Calculated properties

| Compound | Space group | System | Method | Result | lab value |
|---|---|---|---|---|---|
| cubic Hf2TcPd | Fm-3m, No. 225 | - | GGA-PBEsol | total magnetic moment per atom 0.00 Bohr magnetons per atom | - |
| tetragonal NbSiAs | P4/nmm, No. 129 | - | GGA-PBEsol | phonon-limited electrical resistivity at 300 K in the lowest-resistivity direction 35.01 uOhm cm; resistivity anisotropy ρ_max/ρ_min 1.39; electron-phonon resistivity at 77 K in the Ziman approximation 4.93 uOhm cm; temperature coefficient of the phonon-limited resistivity at 300 K 0.38 % per K; electron momentum relaxation time at 300 K (Drude model) 27.8 fs; PBEsol plasma energy 2.14 eV | - |
| MgSiO3 | Pbcn | - | HSE06 | calculated bandgap energy 6.63 eV | MgSiO3 (enstatite, Pbca): band gap 8.8 eV (300 K, normal-incidence specular reflectance) |
| trigonal Bi(IO3)2Cl | P3, No. 143 | - | r²SCAN | highest zone-centre vibrational wavenumber excluding the longitudinal-optical (LO) shift 779 cm^-1; frequency of the most intense Raman mode in the 700–1400 cm⁻¹ range 764 cm^-1; scattering efficiency S of the strongest band at Raman shifts from 700 to 1400 cm⁻¹ 1122.5 10⁻⁹ per cm and steradian; differential Raman cross-section per unit volume summed over all non-LO lines between 700 and 1400 cm⁻¹ 1351.0 10⁻⁹ per cm and steradian; integrated intensity of the strongest Raman peak between 700 and 1400 cm⁻¹ relative to the whole spectrum 23 % | - |
| orthorhombic PbSbO2Cl | Cmcm, No. 63 | - | HSE06 | ΔHf -1.28 eV atom⁻¹ | - |
| orthorhombic CdGeP2 | Pna2_1, No. 33 | - | r²SCAN | total magnetic moment per atom 0.00 Bohr magnetons per atom | - |
| CrB-type CaSi | - | compare: elements | GGA-PBEsol | volume V from the PBE functional revised for solids (PBEsol) 23.01 Å^3/atom; E_f (PBEsol) -0.588 eV atom⁻¹ | volume 24.22 Å³/atom (diffraction), formation enthalpy -99.2 kJ/mol (give or take 0.023, at 298 K, from vapour pressures by Knudsen effusion) |
| LiCaN | Pnma | - | r²SCAN | electronic contribution to the dielectric constant from r2SCAN 5.28 | - |